First-principles data

Task: estimate the vdW-DF3-opt2 result for HfNbO4 [I-4m2] (at 4 GPa).
Answer: mean atomic volume 13.2 Å3/atom

Task: estimate the optB88-vdW result for Ta2V3Ni [#166].
Answer: DOS within ~0.2 eV of E_F 1.176 states/eV per atom

Task: estimate the HSEsol result for ordered ZnSe0.6Te0.4 [#12].
Answer: theoretical E_g 0.00 eV

Task: estimate the PBE0 result for zircon-type gadolinium orthoarsenate (remark: without LO-TO splitting).
Answer: highest Γ-point phonon frequency 895 cm-1
When it is measured, the highest zone-centre phonon is 887 cm⁻¹ (polarised Raman).

Task: estimate the r2SCAN+SOC result for Ti4GaSn [#187] (-1.5% equibiaxial strain in (11-20)).
Answer: theoretical E_g 0.00 eV

Task: estimate the PBEsol result for KYIn2Br6 [#146].
Answer: theoretical lowest direct band-gap energy E_dir 3.079 eV

Task: estimate the r²SCAN result for MgZn5S2Te4 [#156].
Answer: formation energy -0.70 eV atom⁻¹

Task: estimate the vdW-DF2 result for HgInCl [F-43m] (remark: without LO-TO splitting).
Answer: highest Γ-point phonon frequency 71 cm-1

Q: What does r²SCAN give for HfTi2Zn [#123]?
A: The theoretical E_g is 0.00 eV.

Task: estimate the PBEsol result for B2PAs [#26] (-1.2% equibiaxial strain in (001)).
Answer: min. optical phonon freq. at Γ (imag. as negative) 137.5 cm-1

Q: What does MS-PBEl give for Hf2Ta2C3N [#47]?
A: The theoretical E_g is 0.00 eV.

Q: What does OFR2 give for ruthenium diantimonide [#58] (with the lattice vectors of FeSb2) (remark: doubtful: the gap is so narrow that the bands may be crossed or inverted)?
A: The theoretical E_g is 0.02 eV.
In experiments on unstrained RuSb2 (marcasite, Pnnm), the band gap is 0.29 eV (single crystal, electrical resistivity).

Q: What does HSE06 give for Fr2KYI6 [#225]?
A: The theoretical lowest direct band-gap energy E_dir is 4.358 eV.

Task: estimate the PBEsol result for Ba2SrZn2 [#164].
Answer: basal-plane resistivity scaling figure of merit (ρ_0λ) 17.50 10⁻¹⁶ Ω m², ρλ along the c-axis 16.16 10⁻¹⁶ Ω m², ν_VRH 0.269, speed of sound (longitudinal, polycrystalline) 2.579 km/s, isotropic aggregate V_S 1.450 km/s and elastic Debye temperature θ_D 145.4 K

Q: What does PET-OMat-S (machine-learned potential) give for GaAl2N3 [#186] (+0.5% equibiaxial strain in (0001))?
A: The κ_l,avg (300 K) is 129.8 W/(m·K), the κ_L (⊥ c, 300 K) is 151.9 W/(m·K), the κ_L along the c axis at 300 K is 85.45 W/(m·K) and the average κ_L at 300 K (isotopically pure) is 135.8 W/(m·K).

Q: What does r2SCAN+rVV10 give for W2MnSe4Te2 [#156] (remark: not the ground state)?
A: The net spin moment is 0.33 μB/atom.

Task: estimate the MGGAC result for Cs2PtF4Cl2 [#139] (under uniaxial strain of +2% in the [001] direction).
Answer: theoretical E_g 2.91 eV

Q: What does r²SCAN give for zinc germanium nitride [#166]?
A: The mass per unit volume is 7.264 g/cc, the mean nearest-neighbor separation is 2.075 Å, the a is 2.954 Å, the lattice parameter c is 15.07 Å and the mean Ge-site bond distance (CN = 6) is 2.029 Å.

Task: estimate the PET-OMat-S (machine-learned potential) result for BaAuZn2Si [#107].
Answer: mean atomic volume 22.1 Å3/atom

Q: What does r2SCAN+D3(BJ) give for Ca2Ti2SnSiO10 [#5] (biaxially strained by +2.25% in the (010) plane, cell otherwise fixed)?
A: The E_strained − E_unstrained is 9.635 meV per atom and the average in-plane stress (σ_xx + σ_yy)/2 (tensile > 0) is 5.336 GPa.

Task: estimate the PBEsol result for MgAg2SnS4 [#111].
Answer: min. optical phonon freq. at Γ (imag. as negative) 20.72 cm-1

Task: estimate the r²SCAN result for TaAlC2 [P4/mmm].
Answer: mean atomic volume 10.5 Å3/atom

Q: What does PBEsol give for K3TaTe4 [#217]?
A: The directionally averaged hole effective mass (harmonic mean) is 0.635 m_e, the elastic tensor component C11 is 28.45 GPa, the elastic tensor component C12 is 6.11 GPa and the elastic tensor component C44 is -1.67 GPa.

Task: estimate the PBEsol result for MgCu4In [#216].
Answer: mean atomic volume 14.0 Å3/atom

Q: What does PBEsol give for ordered In0.75Al0.25Bi [#160]?
A: The DOS within ~0.2 eV of E_F is 0.079 states/eV per atom.

Q: What does PBEsol give for Al4NPAs2 [#6] (with the lattice vectors of Ga4NPAs2) (remark: without LO-TO splitting)?
A: The highest Γ-point phonon frequency is 606 cm-1.

Q: What does r2SCAN+rVV10 give for HgBe3Se3Te [#156]?
A: The formation energy is -0.54 eV atom⁻¹.

Q: What does PBEsol give for Mg2Pb2SnS5 [#160] (under uniaxial strain of +2.4% in the [0001] direction)?
A: The min. optical phonon freq. at Γ (imag. as negative) is 36.37 cm-1.

Task: estimate the PBEsol result for Mg3Zn3S2Se4 [#8].
Answer: mean electronic dielectric constant ε_∞ 5.651 and isotropically averaged refractive index n(λ → ∞) 2.377

Q: What does MS-B86bl give for NbRe4 [I4/mmm]?
A: The theoretical E_g is 0.00 eV.

Q: What does SOGGA give for ordered Ga0.75Al0.25Sb [#38] ([001] axis strained by +2.4%, remaining dimensions unchanged)?
A: The min. optical phonon freq. at Γ (imag. as negative) is 41.75 cm-1.

Task: estimate the HSE06 result for RhAu2Zn4 [I4/mmm].
Answer: theoretical E_g 0.00 eV